DFT results

Formula, Symmetry, System, Functional, Result, lab value
Ag₅AlPd₃, Imm2, -, DFT-r2SCAN, lattice constant a 3.880 Å; lattice constant b 8.742 Å; lattice constant c 8.546 Å; density 10.15 g/cm³; mean distance to the nearest neighbour 2.733 Å; shortest distance from Al to its first shell of neighbours 2.662 Å, -
Bi₃Hg₄K, P4/mmm, (001) in-plane biaxial strain of -3%, DFT-r2SCAN, lattice constant a 5.567 Å; lattice constant c 8.357 Å; density 9.414 g/cm³; mean distance to the nearest neighbour 3.126 Å; shortest distance from Hg to its first shell of neighbours 2.999 Å; longest distance from Hg to its first shell of neighbours 3.185 Å, -
NiSi₄TiW₂, Pm, -1.2% uniaxial strain parallel to [010], DFT-r2SCAN, lattice constant a 4.779 Å; lattice constant b 3.966 Å; lattice constant c 5.840 Å; density 8.934 g/cm³; mean distance to the nearest neighbour 2.400 Å; shortest distance from Ti to its first shell of neighbours 2.556 Å, -
C₆H₆In₂F₂O₄, P1̄, 1 GPa, r²SCAN+D3(BJ), lattice constant a 5.190 Å; lattice constant b 5.217 Å; lattice constant c 7.804 Å; density 3.331 g/cm³; mean distance to the nearest neighbour 1.227 Å; shortest distance from C to its first shell of neighbours 1.084 Å, -
Sr2BiSbO6, R-3, -, DFT-HSE06, lattice constant a 5.995 Å; lattice constant c 14.25 Å; density 6.760 g/cm³; mean distance to the nearest neighbour 2.130 Å; shortest distance from Sb to its first shell of neighbours 1.996 Å; longest distance from Sb to its first shell of neighbours 1.996 Å, -
Pd₃Ti, Pmmn, (001) in-plane biaxial strain of -1.5%, DFT-r2SCAN, lattice constant a 4.367 Å; lattice constant b 5.451 Å; lattice constant c 4.931 Å; density 10.39 g/cm³; mean distance to the nearest neighbour 2.704 Å; shortest distance from Pd to its first shell of neighbours 2.699 Å, -
Zr2PdNi3In2, P-4m2, -, DFT-r2SCAN, lattice constant a 4.488 Å; lattice constant c 6.376 Å; density 8.982 g/cm³; mean distance to the nearest neighbour 2.734 Å, -
AlCl₆Y, C2, (001) in-plane biaxial strain of +2%, HSE06+D3, lattice constant a 6.571 Å; lattice constant b 11.39 Å; lattice constant c 6.382 Å; density 2.437 g/cm³; mean distance to the nearest neighbour 2.378 Å; shortest distance from Cl to its first shell of neighbours 2.330 Å, -
Mn6FeGaN2, Fm-3m, -, DFT-PBEsol, lattice constant a 7.346 Å; density 8.098 g/cm³; mean distance to the nearest neighbour 1.989 Å, -
RhTiV, P2/c, (001) in-plane biaxial strain of +3%, DFT-r2SCAN, lattice constant a 6.233 Å; lattice constant b 6.384 Å; lattice constant c 9.461 Å; density 7.546 g/cm³; mean distance to the nearest neighbour 2.557 Å; shortest distance from V to its first shell of neighbours 2.527 Å, -
C₆H₄ClNO, P2₁, (100) in-plane biaxial strain of -1%, r²SCAN+D3(BJ), lattice constant a 7.290 Å; lattice constant b 3.699 Å; lattice constant c 11.29 Å; density 1.589 g/cm³; mean distance to the nearest neighbour 1.200 Å; shortest distance from N to its first shell of neighbours 1.220 Å, -
HfTe₅ (hafnium pentatelluride), Cmcm, -4.5% uniaxial strain parallel to [100], r²SCAN+D3(BJ), lattice constant a 3.812 Å; lattice constant c 13.85 Å; density 6.943 g/cm³; mean distance to the nearest neighbour 2.866 Å; shortest distance from Hf to its first shell of neighbours 2.909 Å; mean transverse strain 0.929 %, "HfTe5 (Cmcm): a = 3.971, b = 14.499, c = 13.729 Å (295 K, powder diffraction, on the paper's own axes); unstrained HfTe5 (Cmcm): density 6.858 g/cm³ (X-ray lattice constants)"
Pb₃Se₂SnTe₂, P4/mmm, -, DFT-r2SCAN, lattice constant a 4.463 Å; lattice constant c 12.71 Å; density 7.565 g/cm³; mean distance to the nearest neighbour 3.143 Å; shortest distance from Te to its first shell of neighbours 3.156 Å; longest distance from Te to its first shell of neighbours 3.189 Å, -
Br₄Cl₂RuTl₂, C2/m, -, DFT-r2SCAN, lattice constant a 11.96 Å; lattice constant b 7.409 Å; lattice constant c 7.549 Å; density 5.717 g/cm³; mean distance to the nearest neighbour 2.625 Å; β of the conventional cell 128.5 °, -
Cu₃NiPt₂, Pmmm, -, DFT-PBEsol, lattice constant a 2.677 Å; lattice constant b 3.545 Å; lattice constant c 7.922 Å; density 14.12 g/cm³; mean distance to the nearest neighbour 2.558 Å, -
perovskite LaNiO₃, R3̄c, -, DFT-r2SCAN, lattice constant a 5.425 Å; lattice constant c 13.08 Å; density 7.337 g/cm³; mean distance to the nearest neighbour 2.034 Å; shortest distance from Ni to its first shell of neighbours 1.923 Å; longest distance from Ni to its first shell of neighbours 1.923 Å, "a = 5.451, c = 13.138 Å (300 K, powder XRD), density 7.219 g/cm³ (rhombohedral)"